{"formula": "HfNi4Si2", "sg": "P4_2/mnm, #136", "xc": "r2SCAN", "magnetic moment [μB per atom]": 0.00}
{"formula": "Cs2RuIr7Te16", "sg": "Pm, #6", "xc": "r²SCAN+rVV10", "E_form [eV per atom]": -0.44}
{"formula": "Li11Ti24N36", "sg": "P2/m, #10", "xc": "r2SCAN", "density ρ [g/cm³]": 4.14, "formation energy with respect to competing phases [meV/atom]": 52, "cohesive energy E_c [eV per atom]": 5.82, "density of states at the Fermi level [per eV per atom]": 0.09}
{"formula": "Zr3TaC4", "sg": "Pm-3m, #221", "xc": "LDA", "magnetic moment [μB per atom]": 0.00}
{"formula": "Sr6Pb12(OH)4S15Br2", "sg": "Cm, #8", "xc": "vdW-DF3-opt2", "energy of exfoliation [meV Å⁻²]": 25.7, "IP of the freestanding monolayer [eV]": 3.67, "net magnetic moment per unit area of a freestanding monolayer [μB per nm²]": 0, "theoretical bandgap difference ΔE_g (isolated layer minus bulk crystal) [eV]": -0.32, "work function difference ΔΦ between the two faces of a free-standing layer [eV]": 2.88}
{"formula": "Ba2MgCl6", "sg": "P-3", "xc": "HSE06", "theoretical E_g [eV]": 6.85}
{"formula": "Na2ScInS4", "sg": "R-3m, #166", "case": "(01-18) surface", "xc": "r²SCAN+rVV10", "E_surf [J/m^2]": 0.53}
{"formula": "A15 Mo3Ge", "xc": "r2SCAN", "density ρ [g/cm³]": 9.96, "formation energy with respect to competing phases [meV/atom]": -85, "cohesive energy E_c [eV per atom]": 5.35, "density of states at the Fermi level [per eV per atom]": 0.46, "lab value": "density = 9.7 g/cm³ (cubic)"}
{"formula": "silicon carbide (SiC)", "sg": "Pbca, #61", "xc": "r2SCAN", "Fröhlich α_e": 0.38, "E_b of the large electron polaron [meV]": 45.9, "effective mass of the large electron polaron [mₑ]": 0.448, "high-frequency dielectric constant ε_∞ used in the polaron model": 6.46, "total (electronic + ionic) dielectric constant used for polaron modeling": 10.0, "average LO phonon energy [meV]": 120}
{"formula": "aluminum tantalate (AlTaO4)", "sg": "I-4m2, #119", "xc": "r2SCAN", "density ρ [g/cm³]": 6.59, "formation energy with respect to competing phases [meV/atom]": 79, "cohesive energy E_c [eV per atom]": 6.95, "lab value": "AlTaO4 (alumotantite, Pbcn): density = 7.47 g/cm³"}
{"formula": "lithium antimonate (LiSbO3)", "sg": "R3c, #161", "xc": "r²SCAN+rVV10", "atomic volume [A^3/atom]": 10.2, "lab value": "LiSbO3 (Pnna): volume = 10.78 Å³/atom (diffraction)"}
{"formula": "CaCu3Pt4O12", "sg": "Im-3, #204", "xc": "r2SCAN", "mass loss as O2 in the first decomposition step [%]": 1.3}